Calculated properties

compound & symmetry & case & theory & remark & result & measured \\
\hline
sulvanite Cu3NbSe4 & P-43m & - & vdW-DF2 & - & V/N 25.6 Å³/atom & - \\
1T-titanium(IV) selenide & - & - & revPBE+D3 & without LO-TO splitting & maximum zone-center phonon frequency (no LO-TO splitting) 328 cm⁻¹ & - \\
CaFe4Sb12 & Im-3 & - & PBE0 & - & E$_f$ -0.05 eV per atom & - \\
chalcopyrite copper indium disulfide & - & - & AM05 & - & V/N 20.9 Å³/atom & volume = 21.04 Å³/atom (diffraction) \\
cerium hexaboride & No. 221 & - & HSEsol & in its own antiferromagnetic order & magnetization M 0.00 μB/atom & - \\
Ca$_3$Al$_2$Si$_3$O$_{12}$ garnet & - & - & hybrid DFT (HSE06) & - & E$_f$ -3.15 eV per atom & formation enthalpy = -6640 kJ/mol (grossular, 298.15 K) \\
thallium selenide iodide & No. 128 & - & DFT (PBEsol) & - & E$_f$ -0.52 eV per atom & formation enthalpy = -609.7 kJ/mol (298 K, EMF) \\
2-manganese tetraphosphide & - & single point on the r2SCAN geometry & r2SCAN with independent particles and HSE06's gap, where absorption reaches 1 per μm & by direct transitions alone, 0.39 eV above the indirect gap & calculated optical (excitonic) gap 1.93 eV & MnP4 (monoclinic 8-layer (8L), C2/c): band gap = 0.28 eV (single crystal, thermal gap, twice the resistivity activation energy, resistivity vs temperature) \\
Pb2VO2(SeO3)2Cl & P21 & on the r2SCAN structure & r2SCAN0 & - & calculated electronic band gap 3.37 eV & Pb2VO2(SeO3)2Cl (monoclinic): band gap = 2.41 eV \\
Sm4GaSbS9 & Aea2 & - & MS2 & - & V/N 22.6 Å³/atom & volume = 22.52 Å³/atom (293 K, diffraction) \\
Cs$_2$CuNbSe$_4$ & No. 70 & - & DFT (PBE) & - & V/N 35.6 Å³/atom & volume = 33.39 Å³/atom (293 K, diffraction) \\
Cs2CuCl4 & Pnma & - & DFT (PBE) & - & local spin moment on Cu 0.51 μB & - \\
B2 ScAg & No. 221 & - & hybrid DFT (HSE06) & - & V/N 20.2 Å³/atom & volume = 19.86 Å³/atom (diffraction) \\
alpha-GeSe & Pnma & - & hybrid DFT (HSE06) & - & calculated E$_g$ (direct) 1.37 eV & smallest direct gap = 1.21 eV (orthorhombic layered, 300 K, photoreflectance) \\
InSb$_2$Se$_4$Br & No. 12 & - & vdW-DF3-opt2 & - & E$_f$ -0.41 eV per atom & - \\
K$_2$Ce(PO$_4$)$_2$ & No. 141 & single point on the r2SCAN geometry & PBE0 & - & calculated electronic band gap 3.93 eV & K2Ce(PO4)2 (P21/c): band gap = 2.46 eV (optical absorption) \\
TaV$_2$ Laves phase & No. 227 & - & HSEsol & - & V/N 14.4 Å³/atom & volume = 15.29 Å³/atom (diffraction) \\
Ba$_2$In$_2$Se$_5$ & No. 61 & - & DFT (PBE) & - & E$_f$ -1.27 eV per atom & - \\
sanbornite (barium disilicate) & - & - & B3LYP & - & calculated E$_g$ (direct) 6.95 eV & - \\
Na$_2$Ti$_2$Sb$_2$O & No. 139 & - & DFT (PBEsol) & - & compressional wave velocity v$_p$ 4.35 km/s; S-wave velocity V$_S$ 2.27 km/s; Θ$_D$ 276 K & Debye temperature = 209 K (calorimetric, low-temperature heat capacity fit) \\
CaTi2O4-type magnesium chromite & - & - & SCAN & - & E$_f$ -2.63 eV per atom & MgCr2O4 (spinel, Fd-3m): formation enthalpy = -1777.8 kJ/mol (298 K) \\
B1 hafnium monocarbide & - & - & vdW-DF-cx & - & unit cell dimension a 4.621 Å & a = 4.641 Å \\
K$_3$GdF$_6$ & No. 14 & - & r2SCAN+D4 & with HSE06's ε∞ & maximum phonon frequency at Γ with the non-analytical term correction 461 cm⁻¹ & - \\
CdSb & Pbca & - & r2SCAN+rVV10 & - & C$_{33}$ 78.4 GPa; C$_{44}$ 14.3 GPa; C$_{66}$ 24.0 GPa & - \\
HoRh2 & Fd-3m & - & r2SCAN+D4 & - & V/N 17.1 Å³/atom & volume = 17.06 Å³/atom (diffraction) \\
Y-124 & No. 65 & - & DFT-LDA & - & unit cell dimension a 3.794 Å; unit-cell parameter b 26.434 Å; length of lattice vector c 3.793 Å & a = 3.871, b = 27.231, c = 3.84 Å (295 K, diffraction, on the paper's own axes) \\
rock-salt europium(II) selenide & - & - & revPBE & the same as without the splitting, since it is a metal in revPBE & maximum phonon frequency at Γ with the non-analytical term correction 123 cm⁻¹ & zone-centre LO phonon = 182 cm⁻¹ (face centered cubic) \\
indium orthovanadate & No. 63 & - & r2SCAN+rVV10 & - & calculated E$_g$ (direct) 3.57 eV & - \\
halite (table salt) & - & single point on the r2SCAN geometry & DFT (PBEsol) & on the structure from r²SCAN & high-frequency dielectric constant ε$_∞$ 2.56 & electronic permittivity = 2.25 (NaCl structure, square of refractive index) \\
GdSi & Pnma & - & revPBE+D3 & - & local spin moment on Gd 7.04 μB & - \\
K2ZnSn2Se6 & P4/ncc & - & DFT (PBE) & - & V/N 32.4 Å³/atom & volume = 29.55 Å³/atom (293 K, diffraction) \\
KF & Fm-3m & on the r2SCAN structure & AFQMC & - & cohesive energy (E$_c$) 3.84 eV per atom & cohesive energy = 175.8 kcal/mol (experimental atomization energy per formula unit) \\